We ran LDA+SOC on trigonal RbAu3Se2 [P-3m1, No. 164] (ε_biax = +2.4% in the (0001) plane) and found that its conduction-band effective mass is 0.30 mₑ.
We ran PET-OMat-S (machine-learned potential) on KLi2BN2 [I4/mmm] and found that its modulus of rigidity (Hill average) is 23.71 GPa, its Hill-averaged Young's modulus is 62.48 GPa, its single-crystal elastic constant C11 is 76.39 GPa, its single-crystal elastic constant C12 is 61.40 GPa, its single-crystal elastic constant C13 is 34.92 GPa and its single-crystal elastic constant C33 is 99.10 GPa.
We ran r2SCAN on rhombohedral CuBiTe2 [R-3m, No. 166] and found that its a-axis lattice constant is 4.245 angstrom, its c-axis length is 20.69 angstrom, its mass density is 8.141 g/cm3 and its avg. NN distance r_NN is 2.929 angstrom.
We ran SevenNet-l3i5 (machine-learned potential) on orthorhombic CdHgZnS3 [Imm2, No. 44] and found that its formation energy is -0.5 eV/atom.
We ran LDA on trigonal YScAlN3 [P3m1, No. 156] (ε = +2.4% along [1-100], all other strain components zero) and found that its E(ε) − E(0) is 7.155 meV atom⁻¹ and its applied uniaxial stress (σ > 0 for tension) is 8.708 GPa.
We ran r2SCAN on K2SiO3 [Cmc21] (remark: doubtful) and found that its mean atomic volume is 17 Å³ per atom. Experimentally, K2SiO3 (P21/c) has a volume of 16.80 Å³/atom (diffraction).
When Hf2SnGeO8 [Immm] is calculated with PBEsol, the bulk modulus B is 215 GPa.
We ran SevenNet-0 (machine-learned potential) on Au3Pd3In2Sn [P3m1] (remark: without LO-TO splitting) and found that its highest phonon wavenumber at q = 0 (without LO–TO splitting) is 157 cm-1.
When vaterite CaCO3 (Ama2 model) (P = 2.5 GPa) is calculated with PBE, the a-axis lattice constant is 8.528 angstrom, the unit-cell parameter b is 6.337 angstrom, the c-axis length is 4.545 angstrom, the mass density is 2.706 g/cm3, the avg. NN distance r_NN is 1.507 angstrom and the shortest O nearest-neighbour distance is 1.293 angstrom. Experiment gives CaCO3 (Ama2) a = 8.472, b = 7.157, c = 4.127 Å (293 K, diffraction, on the paper's own axes). Experiment gives CaCO3 (calcite, R-3c) at ambient pressure a density of 2.711 g/cm³ (X-ray density).
When a two-dimensional structure of SnSe2 (cell parameters taken from PtSe2) is calculated with PBEsol, the calculated electronic band gap is 0.6 eV.
We ran PBEsol on monoclinic SnSi4Ge5 [Cm, No. 8] (+0.8% uniaxial strain parallel to [001]) (remark: doubtful: the gap is so narrow that the bands may be inverted) and found that its m_h* (harmonic average over directions) is 0.111 mₑ.
We ran MACE-MPA-0 (machine-learned potential) on orthorhombic HfZr2TiO8 [Amm2, No. 38] and found that its mean atomic volume is 11 Å³ per atom.
We ran PBE+SOC on AgCuAl2 [P4mm] (on the lattice of AgCuIn2) (remark: doubtful) and found that its mean carrier speed at the Fermi energy is 9.183 10⁵ m/s.
We ran r2SCAN on rhombohedral BaMnO3 [R3m, No. 160] (ε_biax = +3% in the (0001) plane) and found that its out-of-plane strain normal to (0001) is -1.055 %.
When trigonal Al6N5P [P3m1, No. 156] (ε_biax = -1% in the (0001) plane) is calculated with r2SCAN, the calculated electronic band gap is 0.0 eV.
When YIn2N3 [P-3m1] is calculated with WC, the formation energy is -0.7 eV/atom.